DFT results

1. ordered Ga0.5Al0.5Ni (No. 225): PET-OMat-S (machine-learned potential) K_0 156 GPa
2. lanthanum gallate (No. 74): SevenNet-0+D3(BJ) (machine-learned potential) K_0 165 GPa; vs measured: LaGaO3 (Pnma): bulk modulus = 172 GPa (isothermal equation of state from diffraction to 2.2 GPa)
3. MnCoNbSi2 (No. 119): DFT (LDA) (remark: not the ground state; doubtful) K_0 223 GPa
4. Mg3La2O6 (No. 160): SevenNet-l3i5 (machine-learned potential) (remark: doubtful: the cell is unstable against strain in DFT) K_0 95 GPa